Simulation summary

When iron(III) bromide in R-3, rhombohedral (pressurized to 1 GPa) is calculated with HISS, the total magnetic moment per atom is 0.00 Bohr magnetons per atom.

We ran AM05 on Ca₂AlCrF₁₀ in P-1, triclinic (pressurized to 3 GPa) and found that its total magnetic moment per atom is 0.21 Bohr magnetons per atom.

When α-Sr₂CrO₄ (two-up, one-down spin sequence) is calculated with HSE03, the total magnetic moment per atom is 0.10 Bohr magnetons per atom.

We ran r2SCAN-L on MnIn2SnO6 in R3 (+3% biaxial strain in the (10-10) plane, other dimensions held) and found that its total magnetic moment per atom is 0.50 Bohr magnetons per atom.

We ran r2SCAN on MnCu2NiTe4 in P-42m and found that its total magnetic moment per atom is 0.00 Bohr magnetons per atom.

When Sr2Fe3O5 in Cmmm (spins alternating (100) planes) is calculated with r2SCAN, the total magnetic moment per atom is 0.00 Bohr magnetons per atom.

We ran PBEsol on InMnVF₆ in P312, trigonal (-1.2% axial strain in the [11-20] direction) and found that its total magnetic moment per atom is 0.78 Bohr magnetons per atom.

We ran WC on CoPt₂Ni in P4/mmm, tetragonal and found that its total magnetic moment per atom is 0.80 Bohr magnetons per atom.

We ran r2SCAN on Co₂NiIr₂Al₅ in P-1, triclinic (ordered, space group C2/m) and found that its total magnetic moment per atom is 0.18 Bohr magnetons per atom.

We ran BEEF-vdW on Ti3Co3RuAl in C2221 and found that its total magnetic moment per atom is 0.24 Bohr magnetons per atom.

We ran r2SCAN on ordered Ta₀.₇₅Nb₀.₂₅Co₂Ga in Pm-3m, cubic (collinear AFM, moments changing sign from one (111) plane to the next) and found that its total magnetic moment per atom is 0.00 Bohr magnetons per atom.

We ran rVV10 on iron(III) iodide in C2/m, monoclinic and found that its total magnetic moment per atom is 0.25 Bohr magnetons per atom.

When Y₃MnAl₃Pb₂ in P-62m, hexagonal is calculated with MS2, the total magnetic moment per atom is 0.28 Bohr magnetons per atom.

We ran HISS on Mn₂Pd₃Ni₃ in Pmmm, orthorhombic (remark: doubtful: it relaxed to a cell whose proportions differ from the given one's by over 8%) and found that its total magnetic moment per atom is 1.51 Bohr magnetons per atom.

When InFeIr₂ in Fm-3m, cubic (fixed MgFeIr₂ cell) is calculated with PBEsol, the total magnetic moment per atom is 1.05 Bohr magnetons per atom.

We ran r2SCAN+SOC on ErCuO₃ in R-3c, rhombohedral (remark: not the ground state; doubtful) and found that its total magnetic moment per atom is 0.59 Bohr magnetons per atom.

We ran PBEsol on Nb₃Fe₂Au in P4/mmm, tetragonal and found that its total magnetic moment per atom is 0.07 Bohr magnetons per atom.

We ran PBEsol on DyLi₂Pb in Fm-3m, cubic (fixed DyPd₂Pb cell) and found that its total magnetic moment per atom is 1.13 Bohr magnetons per atom.

We ran AM05 on Co₃Pt₂ in P-3m1, trigonal ((0001) in-plane biaxial strain of +1.5%) and found that its total magnetic moment per atom is 1.09 Bohr magnetons per atom.

We ran vdW-DF2 on K₂VCl₅Br in I4mm, tetragonal (fixed Tl₂VCl₅Br cell) and found that its total magnetic moment per atom is 0.11 Bohr magnetons per atom.

We ran r2SCAN on Pt₂NiAgCo₈ in P2/m, monoclinic (+1% axial strain in the [010] direction) and found that its total magnetic moment per atom is 1.41 Bohr magnetons per atom.

When Ni₃Ag in I4/mmm, tetragonal is calculated with HSE12s (remark: doubtful: the run may have ended in a false, metastable or unconverged electronic or spin state), the total magnetic moment per atom is 0.62 Bohr magnetons per atom.

We ran r2SCAN on FeAl in Pm-3m (+2% uniaxial strain along [110], other dimensions held) (remark: doubtful: the run may have ended in a false, metastable or unconverged electronic or spin state) and found that its total magnetic moment per atom is 0.87 Bohr magnetons per atom.

When CoFe₂Si in Fm-3m, cubic is calculated with LDA, the total magnetic moment per atom is 0.98 Bohr magnetons per atom. In experiments on CoFe2Si (Fm-3m), the saturation moment per atom is 1.3 μB (polycrystal, 1.8 K, SQUID saturation magnetization).

We ran HISS on Mn4Pt2CuAg in C222 (+3% biaxial strain in the (001) plane) (remark: doubtful: the result may have an error that comes from the set-up or the analysis) and found that its total magnetic moment per atom is 0.03 Bohr magnetons per atom.

When MnRhCoGe in F-43m, cubic is calculated with r2SCAN-L, the total magnetic moment per atom is 1.25 Bohr magnetons per atom. Experimentally, it has a saturation moment per atom of 1.225 μB (LiMgPdSn-type (Y-type) cubic Heusler, 5 K, vibrating sample magnetometry up to 50 kOe).

When Pt3RuNi4 in Pmm2 is calculated with PBEsol, the total magnetic moment per atom is 0.28 Bohr magnetons per atom.

We ran PBEsol+SOC on Sc3CoIn2 in P4/mmm (at 10 GPa) and found that its total magnetic moment per atom is 0.00 Bohr magnetons per atom.

When BaV₃O₈ in C2/m, monoclinic ((001) in-plane biaxial strain of -1%) is calculated with BEEF-vdW, the total magnetic moment per atom is 0.08 Bohr magnetons per atom.

When Cr₂SnC in R3m, rhombohedral is calculated with rMS-RPBEl, the total magnetic moment per atom is 1.08 Bohr magnetons per atom.

We ran r2SCAN0 on Cu₂MnSiS₃Se in Cm, monoclinic (pressurized to 5 GPa) and found that its total magnetic moment per atom is 0.62 Bohr magnetons per atom.

We ran r2SCAN on Cr₁₃CoIr₂ in P4/mmm, tetragonal (remark: doubtful) and found that its total magnetic moment per atom is 0.57 Bohr magnetons per atom.